Simulation summary

rhombohedral CdSnF6 in R-3, rhombohedral, Sn_{Cd}[0], supercell size: 32 atoms, reference: pure elements by PET-OMAD-S (machine-learned potential) → E_form -0.14 eV
tetragonal Li3PS4 in I-42m, tetragonal, P_{S}[0], cell size N_atoms = 32 by LDA → total spin magnetic moment of the cell 1 μB, largest atomic spin magnetic moment 0.254 μB
monoclinic Sc2AlN3 in C2/c, monoclinic by PET-OMat-S (machine-learned potential) → B0 208 GPa
(0 1 0)-oriented orthorhombic ordered Ge0.5Si0.5O2 surface in Cmmm, orthorhombic, 9.2 Å thick film by r2SCAN → calculated minimum direct band gap 2.838 eV
(11-20)-oriented hexagonal AlCu surface in P-6m2, hexagonal, 12.4 Å thick film by vdW-DF-cx → density of states N(E) averaged over approximately EF ± 0.2 eV 0.293 states/eV per atom
(1 1 0)-oriented alpha-CuInSe2 surface, 10.2 Å thick film by LDA → ionization potential (IP) 5.14 eV [measured: CuInSe2 (I-42d): ionisation energy = 5.65 eV (single crystal, (011) face, photoelectron spectroscopy)]
Hf4CN in Cmmm, V substituting for Hf (next to 1 C and 2 N), 25% V by PBEsol → density of states N(E) averaged over approximately EF ± 0.4 eV 0.556 states/eV per atom
VSe2, As substituting for Se in a sheet, 7.14% As by PBEsol → density of states N(E) averaged over approximately EF ± 0.4 eV 0.626 states/eV per atom, spin polarization around the Fermi energy 4.79 %, total spin magnetic moment of the cell 3.974 μB, largest atomic spin magnetic moment 0.672 μB
orthorhombic NiAg2 in Fmmm, orthorhombic by r2SCAN+rVV10 → calculated band gap 0.00 eV
tetragonal Rb3K3Au2O2 in P-4m2, tetragonal, V_{K}[0] (site 1 of 2), cell size N_atoms = 30 by PBE (remark: doubtful: the moment doesn't fit the electron count, so bands are partly filled on this k-mesh) → total spin magnetic moment of the cell 0.544 μB, largest atomic spin magnetic moment 0.172 μB
orthorhombic Al3BN4 in Cmc21, orthorhombic, Ge_{B}, 1 out of 8 by PBE → unit-cell edge length a 6.065 Å, lattice parameter b 10.49 Å, cell parameter along the c axis 4.802 Å, average distance from the dopant site to its 4 nearest neighbors 1.894 Å, relative change in volume per atom 2.126 %
(0 1 0)-oriented orthorhombic ordered Ge0.5Sn0.5O2 surface in Cmmm, orthorhombic, 9.8 Å thick film by GLLB-SC → calculated minimum direct band gap 2.857 eV